DFT results

We ran r2SCAN meta-GGA on TiRh2Al3 (space group Pm) and found that its phonon-limited resistivity at 300 K is 47 μΩ cm. When rock-salt NaBr (space group Fm-3m) is calculated with HSEsol, the calculated band gap is 5.3 eV. In experiments on it, the band gap is 7.5 eV (rock-salt, approximate). We ran r2SCAN meta-GGA on TaMo3Au2 (space group Amm2) (remark: doubtful: the cell and its end members may not have kept one structure) and found that its energy of mixing from Ta2Au and Mo2Au in the Fmmm structure is -43.01 meV/atom. We ran rVV10 on LiYCl4 (space group C2/m) (-1% uniaxial strain along [010]) and found that its lowest optical phonon at the zone centre (negative if imaginary) is 67.24 cm⁻¹. We ran r2SCAN meta-GGA on BaSr3O4 (space group Cmmm) and found that its lowest optical phonon at the zone centre (negative if imaginary) is 83.63 cm⁻¹, its mean lattice thermal conductivity at 300 K is 4.790 W/(m K) and its mean lattice thermal conductivity at 300 K with a single isotope of each element is 4.798 W/(m K). We ran PET-OMat-S+D3(BJ) (machine-learned potential) on Al3B2As5 (space group Imm2) and found that its lowest optical phonon at the zone centre (negative if imaginary) is 75.39 cm⁻¹. When zinc-blende ZnSe (space group F-43m) (-3% uniaxial strain along [001]) is calculated with DFT-LDA (remark: doubtful), the mean electronic relative permittivity is 7.490 and the long-wavelength refractive index (mean over directions) is 2.737. In the lab, unstrained ZnSe (F-43m) shows an electronic permittivity of 5.8 and a refractive index of 2.4 (mean value). We ran SOGGA11 on Nb4Ir (space group I4/m) and found that its density of states within about 0.2 eV of the Fermi level is 0.653 states/eV per atom. We ran r2SCAN meta-GGA on Mg4NbPN6 (space group Cm) and found that its volume is 12 Å³ per atom. We ran DFT (PBEsol) on Hg2Ag3 (space group C2/m) and found that its lowest optical phonon at the zone centre (negative if imaginary) is 64.36 cm⁻¹. When Fe2RuGa3 (space group P4/mmm) is calculated with DFT (PBEsol), the density is 9.525 g/cm³, the mean distance to the nearest neighbour is 2.501 Å, the lattice constant a is 2.920 Å, the lattice constant c is 8.628 Å and the mean distance from the Ga site to its first shell of neighbours is 2.651 Å. When TaNiGe (space group P-6m2) is calculated with DFT (PBEsol), the density of states within about 0.2 eV of the Fermi level is 0.668 states/eV per atom, the mean Fermi velocity is 2.231 10⁵ m/s, the shear modulus (Hill average) is 85.04 GPa, the Young's modulus (Hill average) is 225.2 GPa, the elastic constant C11 is 335.3 GPa and the elastic constant C12 is 170.3 GPa. When SrAl2O4 (space group P6322) is calculated with DFT (PBEsol), the volume is 14 Å³ per atom. When SrAl2O4 (P21) is measured, the volume is 13.71 Å³/atom (diffraction). We ran r2SCAN+rVV10 on Pd4Al3Ga (space group Im-3m) and found that its formation energy is -0.8 eV per atom. When LaRu2SiAs (space group I4mm) (at 6 GPa) is calculated with rev-vdW-DF2, the calculated band gap is 0.0 eV. When scheelite CaWO4 is calculated with r2SCAN meta-GGA, the volume is 13 Å³ per atom. Experimentally, it has a volume of 13.03 Å³/atom (diffraction).